DFT results

[BEEF-vdW] SrZnIn2Sn [I4mm] (remark: doubtful: it includes the strain energy of another functional's geometry): ΔEf = -0.27 eV atom⁻¹
[r2SCAN meta-GGA] cubic scandia [Ia3̄]: ΔEf = -3.87 eV atom⁻¹; vs experimental value: formation enthalpy -1908.3 kJ/mol, or -3.9556 eV/atom (cubic, 298 K)
[GGA-PBEsol] Heusler Ni₂MgSb: ΔEf = -0.25 eV atom⁻¹
[WC] PtGe2 [Pnnm] (remark: doubtful: it includes the strain energy of another functional's geometry): ΔEf = -0.33 eV atom⁻¹
[HSE06 hybrid DFT] In₂BSb₃ [I4̄m2] (remark: doubtful: it includes the strain energy of another functional's geometry): ΔEf = 0.20 eV atom⁻¹
[DFT-LDA] InNa₄Br₅ [I4/m] (remark: doubtful: it includes the strain energy of another functional's geometry): ΔEf = -1.56 eV atom⁻¹
[GGA-PBEsol] ZnSnCdO₃ [P2₁/m]: ΔEf = -1.23 eV atom⁻¹
[vdW-DF3-opt1] beryllium diphosphide [C2/c] (remark: doubtful: it includes the strain energy of another functional's geometry): ΔEf = -0.37 eV atom⁻¹
[PET-OMat-S (machine-learned potential)] Zn5NiSe8 [F-43m]: ΔEf = -0.27 eV atom⁻¹
[HSE06 hybrid DFT] Au₂MgSrGe₂ [P3̄m1] (remark: doubtful: it includes the strain energy of another functional's geometry): ΔEf = -0.51 eV atom⁻¹
[MS-B86bl] BaLaGe2 [Cmcm] (remark: doubtful: it includes the strain energy of another functional's geometry): ΔEf = -0.75 eV atom⁻¹
[DFT-LDA] Na₂KCsTe₂ [P3̄m1] (remark: doubtful: it includes the strain energy of another functional's geometry): ΔEf = -1.00 eV atom⁻¹
[GGA-PBEsol] iron carbide [Pnma]: ΔEf = -0.03 eV atom⁻¹; vs experimental value: formation enthalpy 5.8 kcal/mol (α, 298 K)
[GGA-PBEsol] B2 ScIr [Pm-3m]: ΔEf = -0.99 eV atom⁻¹; vs experimental value: formation enthalpy -180 kJ/mol (give or take 0.031, by direct synthesis calorimetry)
[DFT-LDA] AlGaInScO₆ [R3] (remark: doubtful: it includes the strain energy of another functional's geometry): ΔEf = -2.81 eV atom⁻¹
[DFT-LDA] Ti₄SiC₂S [P6̄m2] (remark: doubtful: it includes the strain energy of another functional's geometry): ΔEf = -1.17 eV atom⁻¹
[MACE-MPA-0 (machine-learned potential)] Sn₂AgPd [P3̄m1]: ΔEf = -0.25 eV atom⁻¹
[rVV10] TaTi₃S₂Te₅Se [Pm]: ΔEf = -0.79 eV atom⁻¹
[PET-MAD-S 1.6 (machine-learned potential)] SnGaBa₂As [P2₁/m]: ΔEf = -0.94 eV atom⁻¹
[GGA-PBEsol] Cd₂ZnTe₃ [Cmc2₁]: ΔEf = -0.38 eV atom⁻¹
[HSE06 hybrid DFT] Ru₄Zr₅Hf [P4/mmm] (remark: doubtful: it includes the strain energy of another functional's geometry): ΔEf = -0.68 eV atom⁻¹
[SevenNet-0 (machine-learned potential)] Ag₂La₄As₄SO [Cm]: ΔEf = -1.43 eV atom⁻¹
[BEEF-vdW] GaIn₅As₂Sb₄ [C2] (remark: doubtful: it includes the strain energy of another functional's geometry): ΔEf = -0.12 eV atom⁻¹
[HSE06 hybrid DFT] Hg₂MgTe₃ [Cmc2₁]: ΔEf = -0.52 eV atom⁻¹